Formula; Space group; Theory; Result; lab value
C9H6O4; P21/c; r2SCAN+rVV10; ΔEf -0.34 eV per atom; -
Sc5Ni2Ag; I4/mcm, tetragonal; r²SCAN; "saturation magnetic polarisation Js 0.042 T; spin polarization ratio at the Fermi level 4 %"; -
Bi2B8O15; P-1, triclinic; r2SCAN shifted to the HSE06 gap; "refractive index n for 589 nm light polarised at 43° to the c axis 1.69; refractive index n for 589 nm light polarised at 47° to the c axis 1.73; refractive index n at 12° from [010] (λ = 589 nm) 1.79"; -
Fe4O5F3; Pc, monoclinic; r2SCAN+U; "m* of holes at 20° from the a-axis 4.3 m_e; mh* (∥ b) 13 m_e; m*h (4° off [101]) 13 m_e"; -
Y12Ru6In; Im-3, cubic; r²SCAN; ΔEf -0.30 eV per atom; -
C7H10O6; P21, monoclinic; r2SCAN+rVV10; cell volume per atom 8.2 Å³/atom; volume 9.11 Å³/atom (293 K, diffraction)
Ca3Mg; P4/mmm, tetragonal; r²SCAN; "principal EFG component Vzz at the Mg site 0.11 ×10²¹ V/m²; electric field gradient asymmetry η at the magnesium nucleus 0.00; magnitude of the Mg quadrupole coupling constant 0.518 MHz; Mg NQR frequency ν_NQR (highest line) 0.156 MHz"; -
NaMn5S8; P1; r²SCAN; ΔEf -0.95 eV per atom; -
rock-salt InN; Fm-3m; r²SCAN; "shear modulus G 110 GPa; Young's modulus (Y) 275 GPa; Poisson ratio 0.25; density ρ 8.48 g/cm^3; bulk modulus 186 GPa; AU 0.33"; "bulk modulus 163 GPa (rock-salt, high-pressure phase, zero-pressure value, energy-dispersive XRD); InN (P63mc): density 6.88 g/cm³"
Sr2Al2Si; C2/m; r²SCAN; "reflectance (λ = 450 nm) 41 %; reflectance (λ = 550 nm) 46 %; reflectance (λ = 633 nm) 45 %; reflectance (λ = 650 nm) 45 %"; -
Rb4Y3NpS8; R-3m, rhombohedral; r2SCAN+rVV10; "mean Bader effective charge QB of Rb 0.80 e; mean Bader effective charge QB of Y 2.04 e; mean Bader effective charge QB of Np 1.90 e; mean Bader effective charge QB of S -1.40 e"; -
Mn3CoAl4; P4/mmm; r²SCAN; "shear modulus G 88.2 GPa; Young's modulus (Y) 205 GPa; Poisson ratio 0.16; density ρ 5.21 g/cm^3; bulk modulus 99.8 GPa; AU 1.3"; -
SrCuW2O8; P-1; r²SCAN; "E_hull 49 meV/atom; cohesive energy (E_coh) 5.99 eV per atom; density ρ 6.59 g/cm^3; formation energy with SOC -2.286 eV per atom"; -
Sc3PuS4; R-3m, rhombohedral; r²SCAN; density of states at the Fermi level 0.70 per eV per atom; -
Pb2TcBr8; C2/m, monoclinic; r2SCAN+rVV10 shifted to the HSE06 gap; "refractive index in the long-wavelength limit 2.30; high-frequency dielectric constant ε∞ 5.27; real part of the complex refractive index at 589 nm 2.76; zero-frequency electronic birefringence Δn(0) 0.211; Δn(589 nm) 0.800; direct absorption onset at α = 1 μm⁻¹ 2.24 eV"; -
Y2TiSnO7; Imma, orthorhombic; r²SCAN; me* 2.30 m_e; -